| crystal | symmetry | case | method | remark | computed bandgap [eV] | expt. |
|---|---|---|---|---|---|---|
| Ba2Sc2AsP | Imma | - | DFT-HSE06 | - | 0.0 | - |
| 3R-molybdenum disulphide | - | under an applied pressure of 4 GPa | rev-vdW-DF2 | - | 0.6 | - |
| Hf3P4V | #156 | - | DFT (LDA) | - | 0.0 | - |
| Cu2Sr | #191 | keeping the SrZn2 lattice | DFT-HSE06 | - | 0.0 | - |
| Al4CuIrNi2 | #25 | - | DFT-HSE06 | - | 0.0 | - |
| Al2BGa2P5 | #160 | - | HSEsol | - | 1.6 | - |
| Cd2O6SbY | #146 | - | DFT-HSE06 | - | 3.5 | - |
| LaIn | Cmcm | - | DFT-HSE06 | - | 0.0 | - |
| Ga2S3TeTl2 | #156 | - | HSE06+D3(BJ) | - | 0.7 | - |
| Se7TeVW3 | #156 | - | r2SCAN+D3(BJ) | - | 0.0 | - |
| 1T-titanium ditelluride | #164 | - | r2SCAN+D3(BJ)-ATM | - | 0.0 | band gap 0 eV (metallic, no gap) |
| Co2In2Sr | #139 | - | r2SCAN+SOC | - | 0.0 | - |
| AgNRuSr2 | #123 | - | HSE03 | - | 0.0 | - |
| Br6InK2Tl3 | #5 | under biaxial strain of +1% in the (001) plane | DFT-HSE06 | - | 3.2 | - |
| NbO | P-6m2 | - | DFT-r2SCAN | - | 0.0 | NbO (NaCl type, Pm-3m): band gap 0 eV (a metal, no gap) |
| Mg4O3F2 | C2/m | - | DD-RSH-CAM | - | 9.0 | - |
| CaF6Pb2 | #71 | keeping the SrPb2F6 lattice | HISS+SOC | - | 6.0 | - |
| Al2Cs2P2S | #12 | under biaxial strain of +2% in the (001) plane | DFT-HSE06 | - | 2.6 | - |
| InGaSSe2 | Cc | - | MN12-SX | - | 1.9 | - |
| wurtzite-derived Mg2SbN3 | Cmc21 | -1.6% uniaxial strain along [001] | DFT-HSE06 | - | 2.7 | - |
| L21 AlCo2Ta | - | [110] axis strained uniaxially by -0.75% | DFT-HSE06 | - | 0.0 | - |
| BaLiP | #63 | - | DFT-PBEsol | - | 0.9 | - |
| MoPt2-type Pt2V | - | under biaxial strain of -1.5% in the (010) plane | WC | - | 0.0 | - |
| AsCuLa2S5 | #46 | - | HISS | - | 2.9 | - |
| BaCu3In | I4mm | on the lattice of BaAg3In | DFT-HSE06 | - | 0.0 | - |
| Na2O6SnTe | #146 | [0001] axis strained uniaxially by -1% | DFT-HSE06 | - | 4.4 | - |
| hexagonal boron nitride | - | - | rev-vdW-DF2 | - | 4.1 | band gap 6.0 eV (hexagonal) |
| H6LiNa2Rh | #164 | - | HSE12s | - | 4.0 | - |
| CdCo3O4 | #115 | - | DFT-r2SCAN | not the ground state | 0.0 | - |
| CsRbHCl | R3m | +1.6% biaxial strain in the (0001) plane | MS-PBEl | - | 3.9 | - |
| rock-salt ScN | Fm-3m | +4.5% uniaxial strain along [111] | DFT-HSE06 | - | 0.8 | unstrained ScN (Fm-3m): band gap 0.9 eV |
| Ag2Cs3KP2 | #6 | - | vdW-DF | - | 1.0 | - |